First-principles data

PET-MAD-S 1.6 (machine-learned potential) run on copper silicide (Cu4Si) (Im-3m, No. 229) finished: shear modulus (Hill average) = 38.42 GPa, Young's modulus (Hill average) = 102.8 GPa, elastic constant C11 = 132.6 GPa, elastic constant C12 = 92.12 GPa, elastic constant C44 = 58.97 GPa, Poisson's ratio (Hill average) = 0.338
optB86b-vdW run on Sr2Au2GeSi (P4mm, No. 99), at the lattice parameters of Sr2Rh2GeSi (remark: doubtful: it relaxed to a cell whose proportions differ from the given one's by over 8%) finished: density of states within about 0.2 eV of the Fermi level = 0.497 states/eV per atom
PET-MAD-S 1.6 (machine-learned potential) run on MgZr3 (I4/mmm), -0.75% biaxial strain in the (001) plane finished: volume = 22.7 Å³ per atom
hybrid DFT (HSE06) run on Ba-Sc-Sn compound BaScSn (P4/nmm, No. 129) finished: bulk modulus = 34 GPa
DFT-LDA run on Y5ScSe3S3 (Cm, No. 8) (remark: doubtful: it includes the strain energy of another functional's geometry) finished: energy of mixing from Sc2SeS and Y2SeS in the R3m structure = 17.70 meV/atom
PET-OMat-S (machine-learned potential) run on Mg-Cu-In compound Mg3Cu3In (R-3m, No. 166) finished: volume = 17.9 Å³ per atom
LDA (VWN) run on Ti-Ta-Pd compound Ti4TaPd3 (P4/mmm, No. 123) finished: density of states within about 0.2 eV of the Fermi level = 1.184 states/eV per atom
PET-OMat-S (machine-learned potential) run on Mg-Cu-Ga compound Mg6CuGa2 (P-62m, No. 189) finished: formation energy = -0.13 eV per atom
r²SCAN+D3(BJ) run on zinc hafnium tin oxide (Zn4HfSn3O12) (P-1, No. 2) (remark: doubtful) finished: hole mass (harmonic mean over directions) = 2.291 m_e
DFT (PBEsol) run on Rb2TaMnF6 (Fm-3m) finished: formation energy = -2.24 eV per atom
AM05 run on gold indium gallium oxide (Au2InGaO4) (Pmma, No. 51) finished: theoretical band gap = 0.00 eV
PET-OMat-S (machine-learned potential) run on Pt8Ag (I4/mmm) finished: volume = 15.8 Å³ per atom
PET-MAD-S 1.6 (machine-learned potential) run on In2Al2N3As (Pm, No. 6), -3% biaxial strain parallel to (001) finished: lowest optical phonon at the zone centre (negative if imaginary) = 64.09 cm⁻¹
r²SCAN+SOC run on strontium lanthanum tin oxide (SrLa2SnO6) (R-3, No. 148), under uniaxial strain of -4.5% in the [11-20] direction, other dimensions fixed finished: energy relative to the unstrained cell = 21.59 meV/atom, uniaxial stress, positive in tension = -10.04 GPa
DFT (PBEsol) run on TlS3Cl (R3m, No. 160) (remark: doubtful) finished: electron effective mass = 3.76 electron masses
DFT (r2SCAN) run on La-Tl-In compound La6Tl3In (Pmm2, No. 25) (remark: doubtful) finished: density of states within about 0.2 eV of the Fermi level = 0.860 states/eV per atom
DFT (PBEsol) run on YLuPdZnO6 (R3, No. 146) finished: hole mass (harmonic mean over directions) = 1.594 m_e, shear modulus (Hill average) = 43.93 GPa, Young's modulus (Hill average) = 117.3 GPa, highest zone-centre vibration of the computed cell = 623.1 cm⁻¹, energy of mixing from Y2PdZnO6 and Lu2PdZnO6 in the R-3 structure = 0.805 meV/atom, Poisson's ratio (Hill average) = 0.335
DFT (r2SCAN) run on Hf4CN3 (Cmmm, No. 65) finished: density of states within about 0.2 eV of the Fermi level = 0.242 states/eV per atom, shear modulus (Hill average) = 186.1 GPa, Young's modulus (Hill average) = 457.0 GPa, Poisson's ratio (Hill average) = 0.228, longitudinal speed of sound in a polycrystal = 6.231 km/s, transverse speed of sound in a polycrystal = 3.700 km/s
r²SCAN+D3(BJ) run on tungsten ruthenium silicide (WRu3Si4) (R3, No. 146) finished: volume = 13.1 Å³ per atom
DFT (r2SCAN) run on Cd2Zn2Se3Te (Cm, No. 8) finished: lowest optical phonon at the zone centre (negative if imaginary) = 39.91 cm⁻¹
hybrid DFT (HSE06) run on wolframite-type NiMoO4, +2% biaxial strain parallel to (010) (remark: not the ground state; without LO-TO splitting) finished: highest zone-center phonon = 882 cm⁻¹; vs observed: unstrained NiMoO4 (P2/c): highest zone-centre phonon = 852 cm⁻¹ (polycrystal, 295 K, Raman spectroscopy)
DFT (PBEsol) run on K3NaC4N4 (Fmm2, No. 42) finished: volume = 20.5 Å³ per atom
MS-PBEl run on γ''-NbNi3 (I4/mmm, No. 139) finished: density of states within about 0.2 eV of the Fermi level = 0.408 states/eV per atom, mean Fermi velocity = 4.116 10⁵ m/s
DFT (PBEsol) run on gallium aluminum nitride (GaAl2N3) (P31m, No. 157) finished: formation energy = -1.17 eV per atom
MACE-MPA-0 (machine-learned potential) run on magnesium ruthenium lead oxide (MgRuPb2O6) (C2/m, No. 12) finished: shear modulus (Hill average) = 46.42 GPa, Young's modulus (Hill average) = 122.6 GPa, Poisson's ratio (Hill average) = 0.320, longitudinal speed of sound in a polycrystal = 4.611 km/s, transverse speed of sound in a polycrystal = 2.373 km/s, elastic Debye temperature = 338.1 K
DFT (PBEsol) run on Mn-Cu-Al compound MnCuAl (P4/nmm, No. 129) finished: formation energy = -0.23 eV per atom
DFT (PBEsol) run on tantalum niobium carbide (TaNb3C4) (I4/mmm, No. 139) finished: density of states within about 0.4 eV of the Fermi level = 0.349 states/eV per atom, highest zone-centre vibration of the computed cell = 615.4 cm⁻¹
DFT (r2SCAN) run on Al5As3Sb2 (Imm2, No. 44), +1% biaxial strain parallel to (001) finished: longest distance from Al to its first shell of neighbours = 2.675 Å, strain normal to the (001) plane = -0.967 %
DFT (PBEsol) run on titanium gold carbide (Ti2AuC) (R3m, No. 160) (remark: without LO-TO splitting) finished: highest zone-center phonon = 652 cm⁻¹
WC run on potassium rubidium gold phosphide (K3RbAu2P2) (Pm, No. 6) finished: hole mass (harmonic mean over directions) = 1.473 m_e
DFT (PBEsol) run on xenotime YPO4 finished: shear modulus (Hill average) = 63.94 GPa, Young's modulus (Hill average) = 167.5 GPa, elastic constant C11 = 271.3 GPa, elastic constant C12 = 31.28 GPa, elastic constant C13 = 97.68 GPa, elastic constant C33 = 364.2 GPa
PBEsol+DMFT run on Ti-Ta-W compound TiTa2W3 (Amm2, No. 38) finished: largest lasting moment of a d shell in the paramagnet = 0.216 μB, largest instantaneous moment of a d shell = 1.615 μB, mass enhancement of the quasiparticles = 1.068